Simulation summary

## Nb2MgO6 (Cmmm)
SevenNet-0 (machine-learned potential) results
Voigt–Reuss–Hill shear modulus: 70.87 GPa
isotropic Young's modulus in the Voigt–Reuss–Hill (VRH) scheme: 185.4 GPa
ΔE relative to the P42/mnm configuration: 28.80 meV per atom

## GeSnO3 (Pm-3m)
PBE results
Voigt–Reuss–Hill shear modulus: 71.74 GPa
isotropic Young's modulus in the Voigt–Reuss–Hill (VRH) scheme: 186.0 GPa
C11: 284.6 GPa
C12: 86.28 GPa
C44: 57.64 GPa

## NaCl-type GaAs
MACE-MPA-0 (machine-learned potential) results
Voigt–Reuss–Hill shear modulus: 35.41 GPa
isotropic Young's modulus in the Voigt–Reuss–Hill (VRH) scheme: 91.70 GPa
C11: 156.1 GPa
C12: 33.62 GPa
C44: 24.14 GPa
Poisson's ratio (Voigt–Reuss–Hill average): 0.295
measured: GaAs (F-43m): Young's modulus 117 GPa, Poisson's ratio 0.23; GaAs (phase not stated): shear modulus 46.6 GPa (isotropic average)

## Ni3CoGeSi3 (Pm)
SevenNet-l3i5 (machine-learned potential) results
Voigt–Reuss–Hill shear modulus: 43.28 GPa
isotropic Young's modulus in the Voigt–Reuss–Hill (VRH) scheme: 119.9 GPa
Poisson's ratio (Voigt–Reuss–Hill average): 0.385
polycrystalline P-wave velocity: 5.934 km s⁻¹
transverse wave speed cT in a polycrystalline solid: 2.568 km s⁻¹
Debye temperature derived from elastic moduli: 373.2 K

## TaSiC2 (P3m1)
PET-OMat-S (machine-learned potential) results
Voigt–Reuss–Hill shear modulus: 76.95 GPa
isotropic Young's modulus in the Voigt–Reuss–Hill (VRH) scheme: 203.6 GPa
C11: 335.4 GPa
C12: 100.0 GPa
C13: 117.8 GPa
C33: 393.5 GPa

## HfSnO4 (Cmmm)
PET-OMat-S (machine-learned potential) results
Voigt–Reuss–Hill shear modulus: 78.78 GPa
isotropic Young's modulus in the Voigt–Reuss–Hill (VRH) scheme: 207.5 GPa

## Al2InScN4 (Pm)
PET-OMat-S (machine-learned potential) results
Voigt–Reuss–Hill shear modulus: 70.68 GPa
isotropic Young's modulus in the Voigt–Reuss–Hill (VRH) scheme: 183.5 GPa
Poisson's ratio (Voigt–Reuss–Hill average): 0.298
polycrystalline P-wave velocity: 7.527 km s⁻¹
transverse wave speed cT in a polycrystalline solid: 4.039 km s⁻¹
Debye temperature derived from elastic moduli: 572.2 K

## GaN (P6_3/mmc)
r2SCAN results
Voigt–Reuss–Hill shear modulus: 88.79 GPa
isotropic Young's modulus in the Voigt–Reuss–Hill (VRH) scheme: 225.8 GPa
ΔE relative to the WZ phase: 249.7 meV per atom
Poisson's ratio (Voigt–Reuss–Hill average): 0.272
polycrystalline P-wave velocity: 6.764 km s⁻¹
measured: GaN (P63mc): shear modulus 118 GPa, Young's modulus 308 GPa (single crystal), Poisson's ratio 0.23 (biaxial strain, survey of literature data, x-ray lattice strain), longitudinal speed of sound 7.8 km/s (from the single-crystal elastic constants)

## Pb2SiGeO8 (Pm)
SevenNet-l3i5+D3(BJ) (machine-learned potential) results
Voigt–Reuss–Hill shear modulus: 75.10 GPa
isotropic Young's modulus in the Voigt–Reuss–Hill (VRH) scheme: 191.0 GPa

## Ca5Bi3 (P63/mcm)
PET-OMAD-S (machine-learned potential) results
Voigt–Reuss–Hill shear modulus: 24.07 GPa
isotropic Young's modulus in the Voigt–Reuss–Hill (VRH) scheme: 58.35 GPa
C11: 80.14 GPa
C12: 20.35 GPa
C13: 15.97 GPa
C33: 48.77 GPa

## PdPtCo2 (P4mm)
EAM (force field) results
Voigt–Reuss–Hill shear modulus: 65.57 GPa
isotropic Young's modulus in the Voigt–Reuss–Hill (VRH) scheme: 178.1 GPa
C11: 315.9 GPa
C12: 135.4 GPa
C13: 185.3 GPa
C33: 239.1 GPa

## Al6CuPt2Ti3 (Imm2)
PET-OMAD-S (machine-learned potential) results
Voigt–Reuss–Hill shear modulus: 61.31 GPa
isotropic Young's modulus in the Voigt–Reuss–Hill (VRH) scheme: 158.6 GPa
Poisson's ratio (Voigt–Reuss–Hill average): 0.294
polycrystalline P-wave velocity: 5.442 km s⁻¹
transverse wave speed cT in a polycrystalline solid: 2.941 km s⁻¹
Debye temperature derived from elastic moduli: 397.8 K

## B5AlN4P2 (Cm)
PET-OMat-S (machine-learned potential) results
Voigt–Reuss–Hill shear modulus: 65.48 GPa
isotropic Young's modulus in the Voigt–Reuss–Hill (VRH) scheme: 164.3 GPa
Poisson's ratio (Voigt–Reuss–Hill average): 0.255
polycrystalline P-wave velocity: 8.814 km s⁻¹
transverse wave speed cT in a polycrystalline solid: 5.056 km s⁻¹
Debye temperature derived from elastic moduli: 757.6 K

## Rh2ReYSi2 (Cmmm)
PET-OMat-S (machine-learned potential) results
Voigt–Reuss–Hill shear modulus: 93.54 GPa
isotropic Young's modulus in the Voigt–Reuss–Hill (VRH) scheme: 239.3 GPa
Poisson's ratio (Voigt–Reuss–Hill average): 0.279
polycrystalline P-wave velocity: 5.814 km s⁻¹
transverse wave speed cT in a polycrystalline solid: 3.218 km s⁻¹
Debye temperature derived from elastic moduli: 419.6 K

## Zr5HfN6 (C2/m)
PET-MAD-S 1.6 (machine-learned potential) results
Voigt–Reuss–Hill shear modulus: 130.8 GPa
isotropic Young's modulus in the Voigt–Reuss–Hill (VRH) scheme: 324.8 GPa

## Co3PtSi4 (R3)
MACE-MPA-0 (machine-learned potential) results
Voigt–Reuss–Hill shear modulus: 78.93 GPa
isotropic Young's modulus in the Voigt–Reuss–Hill (VRH) scheme: 212.4 GPa
C11: 337.9 GPa
C12: 174.8 GPa
C13: 166.8 GPa
C33: 368.6 GPa

## ZnCdGeO4 (Imma)
MACE-MPA-0 (machine-learned potential) results
Voigt–Reuss–Hill shear modulus: 54.66 GPa
isotropic Young's modulus in the Voigt–Reuss–Hill (VRH) scheme: 144.3 GPa

## Al3N2P (Imm2)
LDA results
Voigt–Reuss–Hill shear modulus: 81.87 GPa
isotropic Young's modulus in the Voigt–Reuss–Hill (VRH) scheme: 208.2 GPa
Poisson's ratio (Voigt–Reuss–Hill average): 0.271
calculated Vickers hardness (empirical relation): 12.36 GPa
polycrystalline P-wave velocity: 9.300 km s⁻¹
transverse wave speed cT in a polycrystalline solid: 5.211 km s⁻¹

## ordered Mg0.5Zn0.5O (P3m1)
PET-MAD-S 1.6 (machine-learned potential) results
Voigt–Reuss–Hill shear modulus: 45.06 GPa
isotropic Young's modulus in the Voigt–Reuss–Hill (VRH) scheme: 121.3 GPa
energy per atom referenced to the Cm structure: 0.71 meV per atom

## VTi2C3 (Immm)
GFN1-xTB (tight binding) results
Voigt–Reuss–Hill shear modulus: 127.8 GPa
isotropic Young's modulus in the Voigt–Reuss–Hill (VRH) scheme: 329.3 GPa
Poisson's ratio (Voigt–Reuss–Hill average): 0.288
polycrystalline P-wave velocity: 8.847 km s⁻¹
transverse wave speed cT in a polycrystalline solid: 4.827 km s⁻¹
Debye temperature derived from elastic moduli: 764.4 K

## CuAg3Cl4 (R-3m)
GFN1-xTB (tight binding) results
Voigt–Reuss–Hill shear modulus: 12.44 GPa
isotropic Young's modulus in the Voigt–Reuss–Hill (VRH) scheme: 35.15 GPa
C11: 78.60 GPa
C12: 50.65 GPa
C13: 68.93 GPa

## cubic CsGeI3
PBEsol results
Voigt–Reuss–Hill shear modulus: 12.58 GPa
isotropic Young's modulus in the Voigt–Reuss–Hill (VRH) scheme: 31.55 GPa
C11: 49.83 GPa
C12: 7.12 GPa
C44: 8.70 GPa

## NbTiSr2O6 (P4/mmm)
MACE-MPA-0 (machine-learned potential) results
Voigt–Reuss–Hill shear modulus: 90.18 GPa
isotropic Young's modulus in the Voigt–Reuss–Hill (VRH) scheme: 230.5 GPa
C11: 331.1 GPa
C12: 92.76 GPa
C13: 97.52 GPa
C33: 318.7 GPa

## CuMgO2 (Pmn2_1)
SevenNet-0 (machine-learned potential) results
Voigt–Reuss–Hill shear modulus: 22.61 GPa
isotropic Young's modulus in the Voigt–Reuss–Hill (VRH) scheme: 63.46 GPa

## ordered Sn0.0625Si0.4375Ge0.5 (Pm)
PET-OMat-S (machine-learned potential) results
Voigt–Reuss–Hill shear modulus: 48.14 GPa
isotropic Young's modulus in the Voigt–Reuss–Hill (VRH) scheme: 116.8 GPa

## Al2In3As3Sb2 (R3m)
PET-OMat-S (machine-learned potential) results
Voigt–Reuss–Hill shear modulus: 24.77 GPa
isotropic Young's modulus in the Voigt–Reuss–Hill (VRH) scheme: 63.17 GPa
Poisson's ratio (Voigt–Reuss–Hill average): 0.275
calculated Vickers hardness (empirical relation): 3.740 GPa
polycrystalline P-wave velocity: 4.066 km s⁻¹
transverse wave speed cT in a polycrystalline solid: 2.264 km s⁻¹

## Al2O3 (Fdd2)
PET-OMAD-S (machine-learned potential) results
Voigt–Reuss–Hill shear modulus: 131.6 GPa
isotropic Young's modulus in the Voigt–Reuss–Hill (VRH) scheme: 326.4 GPa
measured: Al2O3 (R-3c): shear modulus 163 GPa (ceramic, pore-free); Al2O3 (phase not stated): Young's modulus 379 GPa

## CdMgPI (P3m1)
LDA results
Voigt–Reuss–Hill shear modulus: 8.32 GPa
isotropic Young's modulus in the Voigt–Reuss–Hill (VRH) scheme: 22.92 GPa
C11: 76.31 GPa
C12: 41.14 GPa
C13: 11.22 GPa

## In2YN3 (P-3m1), in the unit cell of YSc2N3
PET-MAD-S 1.6 (machine-learned potential) results
Voigt–Reuss–Hill shear modulus: 119.1 GPa
isotropic Young's modulus in the Voigt–Reuss–Hill (VRH) scheme: 305.8 GPa
C11: 416.7 GPa
C12: 162.2 GPa
C13: 140.5 GPa
C33: 403.4 GPa

## MoV5N6 (P-6m2)
PET-OMat-S (machine-learned potential) results
Voigt–Reuss–Hill shear modulus: 236.6 GPa
isotropic Young's modulus in the Voigt–Reuss–Hill (VRH) scheme: 579.6 GPa
C11: 652.5 GPa
C12: 172.6 GPa
C13: 170.4 GPa
C33: 846.5 GPa

## HfSe2 (P2_1/c)
PBE+D3(BJ) results
Voigt–Reuss–Hill shear modulus: 38.24 GPa
isotropic Young's modulus in the Voigt–Reuss–Hill (VRH) scheme: 95.45 GPa

## MoNaS3 (Pm-3m)
PET-MAD-S 1.6 (machine-learned potential) results
Voigt–Reuss–Hill shear modulus: 20.47 GPa
isotropic Young's modulus in the Voigt–Reuss–Hill (VRH) scheme: 57.20 GPa
C11: 180.4 GPa
C12: 49.25 GPa
C44: 6.81 GPa
Poisson's ratio (Voigt–Reuss–Hill average): 0.398